Simulation summary

| Compound | Symmetry | experiment | Theory | Average volume per atom [Å3/atom] |
|---|---|---|---|---|
| CeNI | No. 129 | - | r2SCAN+rVV10 | 24.5 |
| C4H3KO4 | Pbcm | volume 11.52 Å³/atom (15 K, diffraction) | r2SCAN+rVV10 | 11.2 |
| NiCo$_5$Se$_{12}$ | No. 12 | - | r2SCAN+rVV10 | 18.2 |
| P$_2$Te | No. 12 | - | r2SCAN+rVV10 | 23.9 |